DFT results

[DFT-PBEsol] HfZr3N4 in Pm-3m: volume = 11.7 Å³/atom
[SevenNet-0 (machine-learned potential)] tetragonal SbO2F in #131: volume = 15.1 Å³/atom
[DFT-PBE] Li3NbS4 in P-43m: volume = 29.0 Å³/atom
[MACE-MPA-0 (machine-learned potential)] rhombohedral ZnHfO3 in #161 (remark: doubtful): volume = 12.1 Å³/atom
[GFN1-xTB (tight binding)] monoclinic InGa2Al2P5 in #6: volume = 22.7 Å³/atom
[SevenNet-0 (machine-learned potential)] ZrSiO4 in I-4m2: volume = 11.9 Å³/atom [measured: ZrSiO4 (I41/amd): volume = 10.95 Å³/atom (diffraction)]
[SevenNet-l3i5 (machine-learned potential)] orthorhombic Sc2AlN3 in #71: volume = 10.6 Å³/atom
[SevenNet-l3i5 (machine-learned potential)] orthorhombic Ga4AlP5 in #44: volume = 20.8 Å³/atom